At the r2SCAN level, Mn2FeSn (Cmcm) shows a total magnetic moment per atom of 1.96 μ_B/atom. As measured, Mn2FeSn (alloy, P63/mmc) has a saturation moment per atom of 1.045 μB (5 K, neutron powder diffraction).
At the PBEsol level, CaMnRuSi2 (I-4m2) shows a total magnetic moment per atom of 0.46 μ_B/atom.
At the MS-B86bl level, Sr4IrRuO8 (Cmmm) shows a total magnetic moment per atom of 0.21 μ_B/atom.
At the HSE06 level, Ba3HfTiMnO9 (P3m1) shows a total magnetic moment per atom of 0.20 μ_B/atom.
According to HSE06, a (100) slab of V5Pd7 (C2/m) (4.1-Å-thick slab) (remark: doubtful: the cells may be in different spin or electronic states, so their differences needn't come from the stated change) has a total magnetic moment per atom of 1.28 μ_B/atom.
At the MS-PBEl level, MoWIr2Rh6Ni6 (I-42m) shows a total magnetic moment per atom of 0.32 μ_B/atom.
At the PBEsol level, the (110) surface of MnFe2PtNi2 (P4mm) (3.7 Å film) (remark: not the ground state) shows a total magnetic moment per atom of 1.94 μ_B/atom.
At the PBEsol level, a (10-10) thin film of Ti3In (roughly 10 Å in thickness, outermost In sites occupied by Sn) shows a total magnetic moment per atom of 0.14 μ_B/atom.
According to r2SCAN, Na2CrF4 (P21/c) has a total magnetic moment per atom of 0.57 μ_B/atom.
According to r2SCAN, HfV2MoO6 (R3) has a total magnetic moment per atom of 0.20 μ_B/atom.
At the r2SCAN+rVV10 level, the (100) surface of NiAsO4 (I41md) (9.3 Å film) shows a total magnetic moment per atom of 0.17 μ_B/atom.
According to HSE06, the (100) surface of PuOCl (P4/nmm) (7.9 Å film) has a total magnetic moment per atom of 1.67 μ_B/atom.